First-principles data

compound  space group  system  theory  remark  result  measured
ZnPd6Zr  #123  neutral palladium on the zinc site, vs. pure elements, 32 atoms/cell  r²SCAN-L  doubtful: it includes the strain energy of another functional's geometry  energy of formation 1.2 eV  -
V5Al3  C2/m  W substituting for V (next to 4 Al and 8 V), 1 in 20  HSE06 hybrid DFT  -  density of states N(E) averaged over approximately EF ± 0.4 eV 0.492 states/eV per atom  -
Ga3PSb2  #156  (11-20) slab, 4.2 Å slab  DFT (PBEsol)  -  surface energy 0.5 J/m^2  -
4H-stannic sulfide  #186  platinum atom occupying a tin lattice site, 1 out of 8  HSE06 hybrid DFT  -  theoretical largest energy gap near the Fermi level 2.109 eV; theoretical energy of the lowest unoccupied state relative to the highest occupied state 2.109 eV  undoped SnS2 (4-layer polytype, P63mc): band gap 2.22 eV (optical absorption)
AlTe (aluminium monotelluride)  #12  ultrathin sheet, N = 2 layers  vdW-DF-cx  -  VBM depth below vacuum 4.9 eV  -
TiZr3Se8  #166  -  HISS  -  theoretical min. direct gap 0.939 eV  -
ilmenite-type magnesium metagermanate  -  tin atom occupying a magnesium lattice site, 1 out of 8  DFT (PBEsol)  -  theoretical largest energy gap near the Fermi level 2.276 eV; theoretical energy of the lowest unoccupied state relative to the highest occupied state 1.511 eV  undoped MgGeO3 (Pbca): optical gap 5.68 eV (polycrystal, 295 K, diffuse reflectance)
In4La3Mg2  #12  (010) slab, 7.4 Å slab  HSE06 hybrid DFT  -  density of states N(E) averaged over approximately EF ± 0.2 eV 0.736 states/eV per atom  -
Mo3NbS4Se4  #187  neutral sulfur on the selenium site (next to 3 Mo), supercell size: 36 atoms  r²SCAN+D3(BJ)  -  density of states N(E) averaged over approximately EF ± 0.4 eV 0.208 states/eV per atom  -
NbIr  P4/mmm  Ni substituting for Nb, 1 in 16  DFT (PBEsol)  doubtful  substitution energy 0.5 eV  -
Sc4Sr3O9  #146  potassium atom occupying a strontium lattice site (site 3 of 3), 1 out of 6  r2SCAN meta-GGA  -  total spin moment ms of the cell 1 μ_B; highest spin magnetic moment among all atomic sites 0.238 μ_B  -
V6GeAs  #200  -  r2SCAN meta-GGA  -  mass per unit volume 7.129 g/cm^3; mean nearest-neighbour distance 2.421 Å; mean interatomic distance between germanium and its 12 nearest neighbouring atoms 2.646 Å; mean interatomic distance between arsenic and its 12 nearest neighbouring atoms 2.638 Å  -
YBr3  R-3  sheet, 1 layer  HSE06+D3(BJ)  -  VBM depth below vacuum 8.4 eV  -
Mn2Au9Ag  P4/mmm  neutral Mn-on-Au antisite (site 1 of 4), 24-atom cell  r2SCAN meta-GGA  not the ground state  density of states N(E) averaged over approximately EF ± 0.4 eV 0.318 states/eV per atom; spin polarization around the Fermi energy -17.89 %; total spin moment ms of the cell 23.02 μ_B; highest spin magnetic moment among all atomic sites 4.486 μ_B  -
CuRh3Ti2  #164  neutral titanium on the copper site, vs. pure elements, 36 atoms/cell  DFT (PBEsol)  -  energy of formation -0.5 eV  -
Nb3N2  R-3c  (10-11) surface, 4.3 Å film  HSE06 hybrid DFT  -  theoretical band-gap energy 0.0 eV  -
BiNiTe  #31  (110) slab, 12.7 Å slab  MS-B86bl  -  density of states N(E) averaged over approximately EF ± 0.2 eV 0.601 states/eV per atom  -
Mn3AuN  Pm-3m  As substituting for N, 1 in 8  r2SCAN meta-GGA  not the ground state  substitution energy 4.7 eV  -
Ba3GeO  #62  (100) slab, 11.3 Å slab  r2SCAN meta-GGA  -  VBM depth below vacuum 1.8 eV  -
Fe3Mn  #123  -  r2SCAN meta-GGA  doubtful: it includes the strain energy of another functional's geometry  formation energy per atom 0.2 eV/atom  -
Cu2Ag2Co3  #107  -  r2SCAN meta-GGA  doubtful: it includes the strain energy of another functional's geometry  formation energy per atom 0.2 eV/atom  -
Ag8Au  #139  (110) slab, 12.2 Å slab  v2-sregTM  -  density of states N(E) averaged over approximately EF ± 0.2 eV 0.306 states/eV per atom  -
Sn4Rh3  #12  (100) slab, 6.3 Å slab  DFT (PBEsol)  -  work function Φ 4.3 eV  -
FeYb2S4  #141  silver atom occupying an iron lattice site, 1 out of 4  DFT (PBEsol)  doubtful  average distance from the dopant site to its 4 nearest neighbors 2.464 Å  -